Simulation summary

Task: estimate the GGA-PBEsol result for the (100) surface of TaMo in Cmmm (11.2 Å film).
Answer: E<sub>surf</sub> 3.56 J/m2

Q: What does DFT-LDA give for orthorhombic AgPbSn (110) in #69 (d<sub>slab</sub> = 9.9 Å) (remark: doubtful)?
A: The density of electronic states g(E) within roughly 0.2 eV on either side of the Fermi level is 0.452 states/eV per atom.

Q: What does GGA-PBE give for a sheet of WSeTe in P63mc (2 layers)?
A: The calculated bandgap energy is 0.81 eV.

Q: What does HSE06 hybrid DFT give for trigonal CsRbZrF<sub>6</sub> in #156 (remark: doubtful: it includes the strain energy of another functional's geometry)?
A: The mixing energy relative to Cs<sub>2</sub>ZrF<sub>6</sub> and Rb<sub>2</sub>ZrF<sub>6</sub> in the P-3m1 structure is 4.562 meV/atom.

Task: estimate the GGA-PBEsol result for a neutral Ni-on-Zr antisite in ZrNi4Zn in F-43m (24-atom cell, from the pure elements).
Answer: E<sub>f</sub> 3.31 eV

Task: estimate the rev-vdW-DF2 result for a sheet of Hf3ZrS5Se3 in Pm (1 layer) (remark: doubtful: it includes the strain energy of another functional's geometry).
Answer: E<sub>form</sub> -1.56 eV atom⁻¹

Q: What does PW91 give for monoclinic Mg<sub>2</sub>ZnSi<sub>3</sub>N<sub>6</sub> (010) in #8 (d<sub>slab</sub> = 13.8 Å) (remark: doubtful: it includes the strain energy of another functional's geometry)?
A: The E<sub>surf</sub> is 0.90 J/m2.

Q: What does rVV10 give for rhombohedral SnBiSbTe<sub>4</sub> in #166?
A: The average volume per atom is 34.8 Å³/atom.

Q: What does GGA-PBEsol give for the (10-10) surface of Nb2C in P-3m1 (8.1 Å film)?
A: The density of electronic states g(E) within roughly 0.2 eV on either side of the Fermi level is 0.885 states/eV per atom.

Q: What does revPBE give for the (10-10) surface of IrCuAl2 in P63mc (7.2 Å film)?
A: The density of electronic states g(E) within roughly 0.2 eV on either side of the Fermi level is 0.492 states/eV per atom.

Task: estimate the HSE06 hybrid DFT result for orthorhombic K<sub>2</sub>ReI<sub>3</sub>Cl<sub>3</sub> in #42.
Answer: net magnetic moment μ 0.33 μB/atom

Task: estimate the RPBE result for monoclinic Ag<sub>2</sub>AlInTe<sub>4</sub> in #5 (remark: doubtful: it includes the strain energy of another functional's geometry).
Answer: mixing energy relative to AgInTe<sub>2</sub> and AgAlTe<sub>2</sub> in the I-42d structure 0.670 meV/atom

Task: estimate the r2SCAN meta-GGA result for a chlorine-for-sulfur substitution (site 1 of 3) in triclinic SnGeS<sub>3</sub>Se in #1 (1/18 substitution).
Answer: lattice parameter a 5.946 Å, lattice parameter b 5.912 Å, lattice parameter c 6.293 Å, average distance from the dopant site to its 2 nearest neighbors 2.640 Å and volumetric strain based on volume per atom 1.586 %

Task: estimate the PET-OMat-S (machine-learned potential) result for trigonal Li<sub>3</sub>Cl<sub>2</sub>Br in #156.
Answer: elastic constant C<sub>44</sub> 7.36 GPa

Task: estimate the HSE03 result for a nanosheet of 3R-MoSSe in #160 (3-layer).
Answer: calculated smallest direct gap 0.988 eV

Task: estimate the MACE-MPA-0+D3(BJ) (machine-learned potential) result for an ultrathin sheet of AlScSe₃ in P3m1, trigonal (1-layer).
Answer: E<sub>form</sub> -1.19 eV atom⁻¹

Q: What does MS2 give for tetragonal TeSe (001) in #123 (d<sub>slab</sub> = 9.4 Å)?
A: The density of electronic states g(E) within roughly 0.2 eV on either side of the Fermi level is 0.516 states/eV per atom.

Task: estimate the r2SCAN+rVV10 result for a nanosheet of monoclinic BiSbSeTe<sub>2</sub> in #12 (3-layer).
Answer: ionization energy 4.95 eV

Q: What does GGA-PBE give for a (001) surface slab of TiSe (≈9-Å-thick layer)?
A: The density of electronic states g(E) within roughly 0.2 eV on either side of the Fermi level is 1.162 states/eV per atom.

Task: estimate the LDA (VWN) result for the (110) surface of B2 AuMg in Pm-3m (9.2 Å film).
Answer: density of electronic states g(E) within roughly 0.2 eV on either side of the Fermi level 0.345 states/eV per atom

Task: estimate the DFT-LDA result for graphite (C) in #194.
Answer: average volume per atom 8.6 Å³/atom
In the lab, C (P63/mmc) shows a volume of 8.82 Å³/atom (diffraction).

Q: What does rev-vdW-DF2 give for a sheet of ScFeCl6 in R3 (1 layer)?
A: The electron affinity χ is 6.88 eV.

Task: estimate the DFT-LDA result for an indium-for-zinc substitution in kesterite Cu<sub>2</sub>ZnSnS<sub>4</sub> (1/4 substitution) (remark: doubtful: it includes the strain energy of another functional's geometry).
Answer: substitution energy E<sub>sub</sub> 0.90 eV

Task: estimate the GGA-PBE result for FeB-type HfSi.
Answer: lattice parameter a 6.913 Å, lattice parameter b 3.798 Å and lattice parameter c 5.254 Å
Experimentally, it has a = 6.889, b = 3.772, c = 5.223 Å (diffraction, on the paper's own axes).